Computed values

At the r2SCAN+U level, Sr6InCr(BO3)6 (R-3) (remark: without LO-TO splitting) shows a maximum zone-center phonon frequency (no LO-TO splitting) of 1319 1/cm. According to r2SCAN+U, FeP4O11 (P-1) (remark: without LO-TO splitting) has a maximum zone-center phonon frequency (no LO-TO splitting) of 1378 1/cm. According to r2SCAN, hexagonal yttrium nitride (YN) (P63/mmc) (remark: without LO-TO splitting) has a maximum zone-center phonon frequency (no LO-TO splitting) of 438 1/cm. At the r2SCAN+U level, tetragonal magnesium gallium vanadium oxide (MgGaVO4) (P4122) (remark: without LO-TO splitting) shows a maximum zone-center phonon frequency (no LO-TO splitting) of 725 1/cm. According to r2SCAN+U, orthorhombic nickel titanium oxide (NiTi2O5) (Cmcm) (remark: without LO-TO splitting) has a maximum zone-center phonon frequency (no LO-TO splitting) of 789 1/cm. At the r2SCAN+rVV10 level, orthorhombic Ca2ZnBi2 intermetallic (Cmc21) (remark: without LO-TO splitting) shows a maximum zone-center phonon frequency (no LO-TO splitting) of 234 1/cm. According to r2SCAN+rVV10, γ-selenium dioxide (remark: without LO-TO splitting) has a maximum zone-center phonon frequency (no LO-TO splitting) of 933 1/cm. According to r2SCAN+rVV10, rhombohedral mercury cadmium selenide (HgCdSe2) (R3m) (remark: without LO-TO splitting) has a maximum zone-center phonon frequency (no LO-TO splitting) of 185 1/cm. According to r2SCAN+U, monoclinic FeTiP2O8 (P21/m) (remark: without LO-TO splitting) has a maximum zone-center phonon frequency (no LO-TO splitting) of 1259 1/cm. At the r2SCAN level, cubic sodium tetraselenophosphate (remark: without LO-TO splitting) shows a maximum zone-center phonon frequency (no LO-TO splitting) of 411 1/cm. At the r2SCAN level, rhombohedral cesium rhenium fluoride (CsReF6) (R-3) (remark: without LO-TO splitting) shows a maximum zone-center phonon frequency (no LO-TO splitting) of 688 1/cm. According to r2SCAN+U, LiGdMnO3 (Cmcm) (remark: has imaginary modes; without LO-TO splitting) has a maximum zone-center phonon frequency (no LO-TO splitting) of 612 1/cm. At the r2SCAN level, Mn3Co4Al (I4/mmm) (remark: without LO-TO splitting) shows a maximum zone-center phonon frequency (no LO-TO splitting) of 355 1/cm. At the r2SCAN level, orthorhombic calcium magnesium oxide (Ca3MgO4) (Pmmm) (remark: has imaginary modes; without LO-TO splitting) shows a maximum zone-center phonon frequency (no LO-TO splitting) of 539 1/cm. According to r2SCAN+rVV10, trigonal Sr3Te2S (P-3m1) (remark: without LO-TO splitting) has a maximum zone-center phonon frequency (no LO-TO splitting) of 213 1/cm. At the r2SCAN level, trigonal calcium carbonate (CaCO3) (P321) (remark: without LO-TO splitting) shows a maximum zone-center phonon frequency (no LO-TO splitting) of 1441 1/cm. As measured, CaCO3 (Pnma) has a highest zone-centre phonon of 1575 cm⁻¹ (298 K, Raman spectroscopy). At the r2SCAN+rVV10 level, HgGa4Sb4Te (R3m) (remark: without LO-TO splitting) shows a maximum zone-center phonon frequency (no LO-TO splitting) of 225 1/cm. At the r2SCAN level, Tm2Cu2O5 (Pna21) (remark: without LO-TO splitting) shows a maximum zone-center phonon frequency (no LO-TO splitting) of 642 1/cm. At the r2SCAN+U level, monoclinic yttrium nickel fluoride (Y2NiF8) (C2/m) (remark: without LO-TO splitting) shows a maximum zone-center phonon frequency (no LO-TO splitting) of 592 1/cm. According to r2SCAN+U, tetragonal magnesium manganese indium oxide (MgMnInO4) (P4122) (remark: without LO-TO splitting) has a maximum zone-center phonon frequency (no LO-TO splitting) of 635 1/cm. At the r2SCAN+rVV10 level, orthorhombic europium aluminum selenide (EuAl2Se4) (Cccm) (remark: without LO-TO splitting) shows a maximum zone-center phonon frequency (no LO-TO splitting) of 436 1/cm. According to r2SCAN, WO3 (P212121) (remark: without LO-TO splitting) has a maximum zone-center phonon frequency (no LO-TO splitting) of 1072 1/cm. At the r2SCAN+U level, orthorhombic Fe2OF3 (Amm2) (remark: without LO-TO splitting) shows a maximum zone-center phonon frequency (no LO-TO splitting) of 661 1/cm. At the r2SCAN+rVV10 level, orthorhombic ZnCd2Te2Se (Cmc21) (remark: without LO-TO splitting) shows a maximum zone-center phonon frequency (no LO-TO splitting) of 211 1/cm. According to r2SCAN+rVV10, rhombohedral barium calcium sulfide (Ba4CaS5) (R-3m) (remark: without LO-TO splitting) has a maximum zone-center phonon frequency (no LO-TO splitting) of 279 1/cm. According to r2SCAN, tetragonal hafnium zirconium oxide (Hf7ZrO16) (I-4m2) (remark: without LO-TO splitting) has a maximum zone-center phonon frequency (no LO-TO splitting) of 731 1/cm. At the r2SCAN level, Zr5Sn3 (P63/mcm) (remark: without LO-TO splitting) shows a maximum zone-center phonon frequency (no LO-TO splitting) of 272 1/cm. At the r2SCAN level, orthorhombic CuGeIrS4 (Imma) (remark: without LO-TO splitting) shows a maximum zone-center phonon frequency (no LO-TO splitting) of 418 1/cm. At the r2SCAN level, CaGe2O5 (P-1) (remark: without LO-TO splitting) shows a maximum zone-center phonon frequency (no LO-TO splitting) of 876 1/cm. According to r2SCAN, monoclinic indium gallium nitride (InGa3N4) (Cm) (remark: without LO-TO splitting) has a maximum zone-center phonon frequency (no LO-TO splitting) of 683 1/cm. At the r2SCAN level, monoclinic CdNa2Ge2S6 (Cc) (remark: without LO-TO splitting) shows a maximum zone-center phonon frequency (no LO-TO splitting) of 430 1/cm. According to r2SCAN, Cu3AsSe3S (Cm) (remark: without LO-TO splitting) has a maximum zone-center phonon frequency (no LO-TO splitting) of 295 1/cm.